crystal & symmetry & case & functional & remark & result & lab value \\
\hline
Ir2Pd3 & Immm & (001) surface, 13.6 Å film & PET-OMat-S (machine-learned potential) & - & surface energy 1.62 J/m² & - \\
ordered ZnSe0.5Te0.5 & P3m1 & - & MACE-MPA-0 (machine-learned potential) & - & bulk modulus B_0 49 GPa & - \\
CdHg3Zn2Te6 & P3m1 & neutral Te vacancy (site 6 of 6), 36-atom cell & DFT (PBEsol) & - & calculated occupied-unoccupied gap 0.154 eV & - \\
PtNiGeSi & Pmc21 & (010) surface, 17.7 Å film & DFT (PBEsol) & - & surface energy 1.99 J/m² & - \\
HfSiO4 & I41/amd & As_O, 1 in 24 & DFT (PBE) & - & substitution energy 9.30 eV & - \\
RbBa2PCl2(11-20) slab & P-6m2 & 8.9 Å film & DFT (PBE) & - & ionization potential (IP) 2.72 eV & - \\
MgHf2O5 & Cmcm & (010) surface, 10.4 Å film & DFT (PBE) & - & electron affinity 3.54 eV & - \\
MnZn & Pm-3m & Ni_Mn, 25% Ni & DFT (PBE) & - & electronic density of states near the Fermi level (within about 0.4 eV) 0.548 states/eV per atom; spin polarization ratio near the Fermi energy -40.56 %; cell spin magnetic moment 8.099 μB; maximum spin magnetic moment on a single atom 2.671 μB & - \\
GeSSe & P3m1 & neutral S vacancy (site 2 of 2), 24-atom cell, from the pure elements & SevenNet-l3i5 (machine-learned potential) & doubtful: it includes the strain energy of another functional's geometry & defect formation enthalpy ΔH_f 0.88 eV & - \\
RuCuAl4 & I422 & - & DFT-LDA & doubtful: it includes the strain energy of another functional's geometry & E_f -0.31 eV atom⁻¹ & - \\
alpha-SnS(010) slab & Pnma & 6.0 Å film & HSE06@PBE & - & calculated direct band gap 1.498 eV & bulk SnS (orthorhombic, Pnma): smallest direct gap = 1.3 eV (bulk) \\
ordered ZnS0.25Se0.75(11-20) slab & R3m & 7.9 Å film & DFT (PBEsol) & - & calculated E_g 2.04 eV & - \\
GeSiCSn(11-20) slab & P3m1 & 7.4 Å film & PBE+D3 & - & ionization potential (IP) 4.50 eV & - \\
ordered MoS0.75TeSe0.25 & Pm & - & rev-vdW-DF2 & - & electron band mass 0.59 mₑ & - \\
IrO2 & P42/mnm & H_O, 1 in 16 & SevenNet-l3i5 (machine-learned potential) & - & substitution energy 3.07 eV & - \\
BN & Fmm2 & sheet, 1 layer & DFT-LDA & - & ionization potential (IP) 6.12 eV & - \\
ordered Na0.75Li1.25Se & P-43m & - & MACE-MPA-0 (machine-learned potential) & doubtful: the cell and its end members may not have kept one structure & Li2Se–Na2Se mixing energy (Fm-3m endmembers as reference) 50.64 meV/atom & - \\
ordered NbS0.5Se1.5 & P3m1 & B_i[0], 24-atom cell, from the pure elements & PET-OMAD-S (machine-learned potential) & doubtful: it includes the strain energy of another functional's geometry & defect formation enthalpy ΔH_f 0.45 eV & - \\
Ga2AlN3 & Imm2 & V_Ga[0], 30-atom cell & DFT (PBE) & - & calculated largest E_g near the Fermi energy 1.704 eV; calculated occupied-unoccupied gap 0.426 eV & Ga2AlN3 (alloy, P63mc): band gap = 4.09 eV (film, photoluminescence peak) \\
Ca3Ag3As2P & P-62c & - & DFT (PBEsol) & - & V/N 20.1 A^3/atom & - \\
PbS & P63mc & (10-10) surface, 3.6 Å film & DFT (PBE) & - & electron affinity 3.41 eV & PbS (Fm-3m): electron affinity = 4.6 eV (300 K) \\
wurtzite GaAs & P63mc & - & DFT (PBEsol) & - & cell length a 4.011 Å; cell length c 6.607 Å; mass density 5.219 g/cm³; average nearest-neighbor distance ⟨d_NN⟩ 2.461 Å; minimum interatomic distance 2.461 Å & a = 3.989, c = 6.564 Å (powder); GaAs (zincblende, F-43m): density = 5.32 g/cm³ (300 K) \\
insizwaite (PtBi2) & - & Bi_i[0], 24-atom cell & DFT (r2SCAN) & - & electronic density of states near the Fermi level (within about 0.4 eV) 0.393 states/eV per atom & - \\
ordered ZnS0.5Te0.5(11-20) slab & R3m & 8.1 Å film & HSE06@PBE & - & calculated E_g 2.75 eV & bulk ZnS0.5Te0.5 (alloy): band gap = 2.36 eV \\